HgSnSe3 (#156), ε = +3.6% along [11-20], all other strain components zero | r2SCAN+D3(BJ) | density of electronic states g(E) within roughly 0.2 eV on either side of the Fermi level: 0.421 states/eV per atom
ScGa3O6 (#8) | DFT (PBEsol) | lattice constant a: 12.54 angstrom | b lattice parameter: 3.109 angstrom | c-axis lattice parameter: 5.885 angstrom | density: 5.205 g cm⁻³ | nearest-neighbor distance averaged over all atoms: 1.879 angstrom | β (conventional cell): 103.2 deg
trippkeite (CuAs2O4) | DFT (PBEsol) | density: 4.432 g cm⁻³ | nearest-neighbor distance averaged over all atoms: 1.828 angstrom | lattice constant a: 8.639 angstrom | c-axis lattice parameter: 5.570 angstrom | mean Cu-site bond distance (CN = 6): 2.116 angstrom [experiment: density = 4.49 g/cm³ (trippkeite, single crystal), a = 8.592, c = 5.573 Å (tetragonal trippkeite (schafarzikite type), crystal structure determination)]
AgMn4O8 (#166), +1.6% strain applied along the [11-20] axis | DFT (PBEsol) | lattice constant a: 5.667 angstrom | c-axis lattice parameter: 16.93 angstrom | density: 4.772 g cm⁻³ | nearest-neighbor distance averaged over all atoms: 1.947 angstrom | shortest center-to-vertex distance in the Ag coordination polyhedron: 2.444 angstrom | maximum distance from Ag to its first-shell neighbors: 2.461 angstrom
MnAl12Pb16 (#8) | DFT (PBE) | lattice constant a: 11.70 angstrom | b lattice parameter: 14.66 angstrom | c-axis lattice parameter: 9.689 angstrom | β (conventional cell): 114.1 deg
Nb3Sn (#221), (111) plane strained biaxially by -1.5% | r2SCAN meta-GGA | density of electronic states g(E) within roughly 0.2 eV on either side of the Fermi level: 0.919 states/eV per atom | average band velocity magnitude at E_F: 3.122 10⁵ m/s | ΔE vs. the undeformed cell: 8.470 meV atom⁻¹ | mean biaxial stress (tension positive): -4.757 GPa
Ag (Im-3m) | DFT (PBEsol) | average band velocity magnitude at E_F: 13.73 10⁵ m/s | C11: 107.9 GPa | C12: 118.9 GPa | C44: 67.57 GPa
Sn2F3I (#63) | DFT (PBEsol) | maximum distance from I to its first-shell neighbors: 3.803 angstrom
low kalsilite (KAlSiO4) | WC | calculated minimum direct band gap: 4.800 eV
spinel Y2CdS4 (#227), (001) plane strained biaxially by +1.5% | PET-OMat-S (machine-learned potential) | V/N: 26.0 Å^3/atom
NaCrO2 (C2/m) | rev-vdW-DF2 | largest local spin magnetic moment μ_spin: 2.709 μB
Ru11Rh (#38), (010) plane strained biaxially by +1.2% | r2SCAN+D3(BJ) | density of electronic states g(E) within roughly 0.4 eV on either side of the Fermi level: 0.818 states/eV per atom | ΔE vs. the undeformed cell: 8.531 meV atom⁻¹ | mean biaxial stress (tension positive): 8.262 GPa